* SrYIn4 (space group I-4m2, tetragonal): HSE volume per atom 29.7 Å³ per atom
* Zn3Al (space group Pm-3m, cubic): WC volume per atom 14.2 Å³ per atom
* SrCu2O3 (space group Pmmn, orthorhombic), -0.5% uniaxial strain parallel to [001]: HSE volume per atom 13.2 Å³ per atom
* Ag2ThBr6 (space group P-31m, trigonal): r²SCAN+D3(BJ) volume per atom 30.6 Å³ per atom
* NbNi2 (space group Fd-3m, cubic): vdW-DF volume per atom 13.5 Å³ per atom
* Ta3Ag (space group Cmmm): revTPSS volume per atom 17.4 Å³ per atom
* α-iron disilicide, -2% uniaxial strain parallel to [001]: LAK volume per atom 12.2 Å³ per atom; vs experimental value: unstrained FeSi2 (P4/mmm): volume 12.88 Å³/atom (diffraction)
* magnesite (magnesium carbonate): GGA-PBEsol volume per atom 9.3 Å³ per atom; vs experimental value: volume 9.32 Å³/atom (diffraction)
* Ca2SeTe (space group P-6m2): GGA-PBEsol volume per atom 35.0 Å³ per atom
* HfZr2Rh (space group P4/mmm): HSE volume per atom 20.0 Å³ per atom
* FeSi-type ruthenium monosilicide (space group P213, cubic), +0.75% isotropic strain within the (001) plane: r²SCAN volume per atom 13.1 Å³ per atom
* ordered InSe0.75S0.25 (space group R3m, rhombohedral), +1% isotropic strain within the (0001) plane: DFT-LDA volume per atom 27.7 Å³ per atom
* Cu3Ge (copper germanide) (space group Pm-3m, cubic): r²SCAN+D3(BJ) volume per atom 12.2 Å³ per atom
* PNO (space group P-4, tetragonal): PET-OMAD-S (machine-learned potential) volume per atom 12.7 Å³ per atom
* Ba4BiTe2Br (space group I4/mmm, tetragonal): AM05 volume per atom 42.4 Å³ per atom
* ordered PtCo2Al0.5Ga2.5 (space group I4/mmm, tetragonal): HSE volume per atom 12.5 Å³ per atom